Calculated properties

- monoclinic zinc tin oxide ZnSnO3 (001) (C2/m), 12.0 Å film: HSE06@PBE calculated band-gap energy 3.0 eV; vs measured: bulk ZnSnO3 (R-3): band gap = 3.7 eV (powder, optical absorption)
- wurtzite GaAs (10-10) (P6_3mc), 17.5 Å film: PBE0@PBE calculated band-gap energy 1.9 eV; vs measured: bulk GaAs (phase not stated): band gap = 1.42 eV (298 K, direct, high purity)
- B2 ScCd (Pm-3m), (110) surface, 7.4 Å film: GGA-PBE calculated band-gap energy 0.0 eV
- anatase TiO2 (I41/amd), (110) surface, 6.7 Å film: r²SCAN calculated band-gap energy 2.6 eV; vs measured: bulk TiO2 (anatase, I41/amd): band gap = 3.2 eV (bulk value)
- GeSiO4 (C2221), (110) surface, 5.1 Å film: HSE06@PBE calculated band-gap energy 6.0 eV
- rhombohedral InSbSe3 (R3m), 2D slab, 1 layer: HSE06@PBE calculated band-gap energy 1.2 eV; vs measured: bulk InSbSe3 (Pnma): band gap = 0.92 eV (optical measurement)
- Fe2TaVO8 (Amm2): HSE (remark: doubtful: the step to a band edge, which was taken from another method's bands, may not hold here) calculated band-gap energy 2.8 eV
- Ga2AlInO6 (R3): GW (G₀W₀@PBE) calculated band-gap energy 4.0 eV
- cubic ordered Cd0.75Zn0.25Te (P-43m): GGA-PBEsol calculated band-gap energy 0.8 eV
- α-LiAlO2 (11-20), 8.4 Å film: GGA-PBEsol calculated band-gap energy 3.6 eV
- trigonal SnPbSSe (11-20) (P3m1), 4.1 Å film: GGA-PBEsol calculated band-gap energy 1.3 eV
- trigonal PtSeTe (P-3m1): PW91 calculated band-gap energy 0.0 eV
- orthorhombic ordered Si0.5Sn0.5 (Pmma): HSE calculated band-gap energy 0.2 eV
- monoclinic lanthanum yttrium tantalum oxide LaYTa2O8 (P2): MS2 calculated band-gap energy 4.2 eV
- rhombohedral TiTaCN (11-20) (R3m), 4.6 Å film: r²SCAN calculated band-gap energy 0.0 eV
- zincblende MgSe (110), 12.6 Å film: rSCAN calculated band-gap energy 3.3 eV; vs measured: bulk MgSe (zincblende, F-43m): band gap = 4.0 eV